Crystal, Space group, System, Functional, Mean atomic volume [Å³/atom], experimental value
AlGe14VO32, "Cmmm, No. 65", -, r2SCAN+rVV10, 9.2, -
CsKMg2F6, P4/mmm, -, r2SCAN meta-GGA, 13.6, -
AlBa2SbO6, "R-3m, No. 166", -, r2SCAN meta-GGA, 13.4, -
Sr2ScGaO5, Ima2, -, r2SCAN meta-GGA, 14.2, -
Ir16La4B16H, "P-4, No. 81", ISPIN = 1, r2SCAN meta-GGA, 12.8, -
TmNi2Ge2, I4/mmm, -, GGA-PBEsol, 15.3, -
AlTlS2, "C2/m, No. 12", -, HSE06 hybrid DFT, 27.9, -
rocksalt SrS, "Fm-3m, No. 225", -, r2SCAN meta-GGA, 27.6, volume = 27.27 Å³/atom (diffraction)